First-principles data

With r2SCAN+rVV10, we obtain for the (112) surface of BaSrSb [I4/mmm] a work function φ of 2.74 eV.
Calculations on the (010) surface of PBr5 [Pbcm] with r2SCAN+rVV10 yield an EA (semi-local DFT) of 4.09 eV and an ionization energy (IE) calculated with a semilocal XC functional of 6.41 eV.
Calculations on Cs₂AgInCl₆ double perovskite with r2SCAN+rVV10 yield a formation energy from the elements of -1.75 eV per atom.
With HSE06 multiphonon capture (equal parabolas, linear coupling) plus radiative capture, we obtain for Al₁₈Ga₁₈N₃₆ with the Sr–O pair defect a log10(h⁺ capture coeff.) of -7.12 cm³/s.
With HSE, we obtain for HgMoO₄ [No. 15] a calculated smallest direct gap of 3.80 eV.
Experimentally, MgCl2 (P-3m1) has a volume of 22.68 Å³/atom (diffraction). Calculations on MgCl₂ [No. 122] with r²SCAN yield an average volume per atom of 28.9 Å^3/atom.
With VASP (PBE+U), we obtain for Al₅Ga₃₁N₃₆:Mg a defect energy level relative to the valence band maximum of 0.3590 eV, a h⁺ capture barrier of 0.000238 eV, a DLTS signal peak temperature T_p of 144 K and a photoluminescence energy of 2.80 eV.
With r2SCAN+rVV10, we obtain for PbZrSi₂O₈ [No. 12] a net magnetic moment μ of 0.00 Bohr magnetons per atom.
With NEVPT2, we obtain for wolframite-type ScTaO₄ [No. 13] an energy of the ⁴T2 crystal-field band of trivalent chromium of 1.76 eV and a Cr(III) ⁴T1(F) vertical excitation energy of 2.77 eV.
Calculations on ThCu₂Sn [No. 194] with r²SCAN yield a calculated density of 9.94 g cm⁻³, an E_hull (compound itself excluded from the hull) of -12 meV per atom, an E_coh per atom of 4.65 eV per atom and a DOS(E_F) of 0.13 per eV per atom.
Calculations on Al2O3: α-Al2O3 with 1 C, 2 O and 2 H added, and 1 Al removed, in charge state −1, structure e7ac86 with r²SCAN yield an energy change from the start of -2.94 eV.
With r²SCAN, we obtain for Tl₂MgCl₄ [No. 139] a calculated smallest direct gap of 4.44 eV.
Calculations on SrLa₂Rh₃Si₃ [No. 59] with r2SCAN+rVV10 yield an E_hull (compound itself excluded from the hull) of 48 meV per atom and a DOS(E_F) of 0.37 per eV per atom.
Calculations on Ge₃S₄F₄ [No. 81] with HSE yield a calculated smallest direct gap of 4.05 eV.
Calculations on the CdI2-type MgI₂ (011̄3) surface [No. 164] with r2SCAN+rVV10 yield a surface energy per unit area of 0.20 J/m2.
With our DFT code (r2SCAN), we obtain for WSe2, doped with 10^20.51 cm⁻³ Nb, grown at 1100 °C with anion share 0.7 a decimal logarithm of the hole number density per cubic centimetre of 20.51, an acceptor ionization energy of 0.0823 eV, a log10 of the solubility limit in cm⁻³ of 21.08 and a solute supersaturation Δμ of -0.383 eV.